Simulation summary

silver chromium disulfide (R3m), ε_[0001] = +1%, uniaxial by PBE → largest local spin magnetic moment μ_spin 2.716 μ_B, strain-induced change in total energy 0.604 meV/atom, uniaxial stress (tension positive) 1.144 GPa; vs measured: AgCrS2 (R3m): ordered moment 2.66 μB (for Cr, at 1.5 K, by neutron diffraction, on a powder)
Sr2ZrVO6 (P4/mmm) by PET-OMat-S (machine-learned potential) → bulk modulus B0 155 GPa
GeSb2Se4 (R3m) by r2SCAN+rVV10 → volume per atom 26 Å^3/atom
YLuAl2O6 (P-3m1) by HSE06@PBE → calculated minimum direct band gap 5.750 eV
GeSi2N4 (Cc), -1% biaxial strain in the (001) plane by PBEsol → unit-cell parameter a 6.496 Å, b-axis lattice constant 9.266 Å, c-axis length 5.710 Å, theoretical density 4.336 g/cm^3, ⟨dNN⟩ 1.751 Å, shortest Ge nearest-neighbour distance 1.823 Å
GeSb2S4, sheet by PBE0@PBE (remark: doubtful) → CBM depth below vacuum 5.5 eV
Bi3SbTe6 (R3m), -1.5% biaxial strain in the (0001) plane by GFN1-xTB (tight binding) → strain-induced change in total energy 2.512 meV/atom, average in-plane stress (tensile positive) -0.900 GPa
RbVCl3 (P63/mmc), under biaxial strain of +2.25% in the (0001) plane by LDA → net magnetization 0.5 μB/atom
cubic perovskite lead metastannate, at p = 6 GPa by MS2 → calculated energy gap 2.1 eV; vs measured: PbSnO3 (Fd-3m) at ambient pressure: band gap 2.8 eV (powder, UV-vis diffuse reflectance)
Pb2ZrHfO6 (Pmm2) by vdW-DF-cx → directionally averaged hole effective mass (harmonic mean) 0.606 m_e
ilmenite-type zinc tin trioxide, under biaxial strain of -0.5% in the (10-10) plane by PBEsol → volume per atom 11 Å^3/atom
tungsten trisulphide (P-421m), at p = 2 GPa by LDA (remark: doubtful: the gap is so narrow that the bands may be crossed or inverted) → calculated minimum direct band gap 0.556 eV
YAl3O6 (C2/m) by r2SCAN → unit-cell parameter a 10.68 Å, b-axis lattice constant 3.255 Å, c-axis length 6.862 Å, theoretical density 3.889 g/cm^3, ⟨dNN⟩ 1.830 Å, angle between the a and c axes of the conventional cell 107.8 deg
BaNiSe2 (R-3m), under biaxial strain of +1% in the (0001) plane by SevenNet-l3i5 (machine-learned potential) → volume per atom 25 Å^3/atom
Cd2Bi (P-6m2) by PBE → formation energy 0.1 eV atom⁻¹
Ta3VO10 (Pm) by vdW-DF-C09 → volume per atom 13 Å^3/atom
YZn2Si2 (P-3m1) by PBEsol → formation energy -0.3 eV atom⁻¹
Ni2ZnCu (Fm-3m) by PBE (remark: doubtful) → density of states within about 0.2 eV of the Fermi energy 0.279 states/eV per atom
thorium hexaboride (Pm-3m), under biaxial strain of -0.8% in the (001) plane by r2SCAN+SOC → volume per atom 10 Å^3/atom; vs measured: unstrained ThB6 (Pm-3m): volume 9.94 Å³/atom (diffraction)
CsRbH2 (R-3m) by PBE → volume per atom 30 Å^3/atom
monoclinic WO3 (P21/c), at 2 GPa by optB88-vdW → calculated minimum direct band gap 1.592 eV; vs measured: WO3 (P21/c) at ambient pressure: smallest direct gap 3.5 eV (direct optical gap, photoelectrochemical)
pyrochlore bismuth pyrostannate (Fd-3m) by LDA → volume per atom 13 Å^3/atom
cubic zinc telluride, under biaxial strain of +2.4% in the (001) plane by bond-order (force field) → volume per atom 28 Å^3/atom; vs measured: unstrained ZnTe (F-43m): volume 28.22 Å³/atom (diffraction)
vanadium(III) oxide bromide, sheet, εxx = +4%, other strain components zero, x ∥ shortest lattice vector by CHGNet 0.3.0 (machine-learned potential) → strain-induced change in total energy 6.528 meV/atom, uniaxial stress (tension positive) 2.436 N/m